Simulation summary

| compound | space group | theory | bulk modulus [GPa] | experiment |
|---|---|---|---|---|
| monoclinic barium bismuth antimonide (BaBiSb) | P2₁/m | r2SCAN+rVV10 | 32 | - |
| α-Ga2O3 | R-3c | r2SCAN+U | 235 | bulk modulus 220 GPa (powder, synchrotron X-ray diffraction in a diamond-anvil cell) |
| orthorhombic intermetallic Y₂PdGa | Pmma | r²SCAN | 80 | - |
| orthorhombic intermetallic Sc₃Ag₄Al₄ | Immm | r²SCAN | 91 | - |